r²SCAN predicts that Na2YScTe4 (No. 10) has an average volume per atom of 30.4 Å3/atom.

MACE-MPA-0 (machine-learned potential) predicts that InBiO4 (No. 63) has an average volume per atom of 16.2 Å3/atom.

HSE06 predicts that SrCaSnO4 (No. 26) has an average volume per atom of 13.9 Å3/atom.

PBEsol gives ramsdellite titania ((100) in-plane biaxial strain of +1.2%) an average volume per atom of 11.4 Å3/atom. Experiment gives unstrained TiO2 (Pnma) a volume of 11.43 Å³/atom (diffraction).

r²SCAN gives rubidium dichloroiodide (No. 194) an average volume per atom of 47.0 Å3/atom.

vdW-DF-C09 gives WIn2PO8 (No. 65) an average volume per atom of 11.2 Å3/atom.

HSE06 predicts that hcp Co (P63/mmc) (remark: doubtful: it relaxed to a cell whose proportions differ from the given one's by over 8%) has an average volume per atom of 12.0 Å3/atom. In experiments on it, the volume is 11.07 Å³/atom (diffraction).

LDA predicts that double perovskite MgLa2GeO6 (uniaxial strain ∥ [11-20]: +2%) has an average volume per atom of 11.5 Å3/atom.

PBEsol gives Zr4InB2S (No. 187) an average volume per atom of 17.6 Å3/atom.

GFN1-xTB (tight binding) predicts that Al4P2AsSb (Amm2) (+1.5% biaxial strain in the (001) plane) has an average volume per atom of 22.5 Å3/atom.

PBEsol+D4+SOC predicts that FrRb3Br4 (No. 65) has an average volume per atom of 41.3 Å3/atom.

HSE06 gives Zr3Ag2AuAl3 (No. 189) an average volume per atom of 18.6 Å3/atom.

PET-OMAD-S (machine-learned potential) predicts that Mg2Ge2PSb3 (No. 5) has an average volume per atom of 28.4 Å3/atom.

SevenNet-0 (machine-learned potential) gives YAuInGa4 (No. 123) an average volume per atom of 20.7 Å3/atom.

GAM predicts that MgCd3SeTe3 (R3m) has an average volume per atom of 35.8 Å3/atom.

PET-OMat-S (machine-learned potential) predicts that Zr2CSb (R-3m) has an average volume per atom of 18.3 Å3/atom.

PBEsol gives TaWCoRu5 (No. 71) an average volume per atom of 13.7 Å3/atom.

GFN1-xTB (tight binding) gives Ge4C (No. 160) ((0001) in-plane biaxial strain of +1%) an average volume per atom of 20.1 Å3/atom.

PBEsol gives Al2B3N4P (No. 44) an average volume per atom of 8.7 Å3/atom.

rVV10 gives Na2PtI6 (No. 148) (uniaxial strain ∥ [11-20]: -3%) an average volume per atom of 34.7 Å3/atom.

PBEsol gives barium triselenide (No. 113) (P = 1.5 GPa) an average volume per atom of 25.9 Å3/atom. Experimentally, BaSe3 (P-421m) at ambient pressure has a volume of 28.15 Å³/atom (diffraction).

PBEsol predicts that α-Sr2CrO4 (I4/mmm) has an average volume per atom of 12.6 Å3/atom. Experiment gives Sr2CrO4 (Pna21) a volume of 14.80 Å³/atom (diffraction).

LAK gives TaVN (No. 164) an average volume per atom of 12.3 Å3/atom.

r2SCAN+D3(BJ) gives Al6P2AsSb3 (P3m1) (+3% biaxial strain in the (11-20) plane) an average volume per atom of 25.9 Å3/atom.

rVV10 gives SnSiC3 (No. 166) an average volume per atom of 12.4 Å3/atom.

vdW-DF-C09 predicts that YLa2Al2 (No. 65) has an average volume per atom of 29.1 Å3/atom.

HISS predicts that Mg3Hf2ZrPd6 (Immm) has an average volume per atom of 17.1 Å3/atom.

SevenNet-l3i5+D3(BJ) (machine-learned potential) gives In4AlAs3Sb2 (No. 8) an average volume per atom of 29.7 Å3/atom.

HISS predicts that Ni6In2N (Fm-3m) has an average volume per atom of 11.7 Å3/atom.

PBEsol predicts that Li4SrAs2 (No. 166) has an average volume per atom of 18.8 Å3/atom.

MACE-MPA-0 (machine-learned potential) predicts that MoCo (No. 123) has an average volume per atom of 13.0 Å3/atom.

r²SCAN gives YLuV2Se8 (No. 82) an average volume per atom of 24.8 Å3/atom.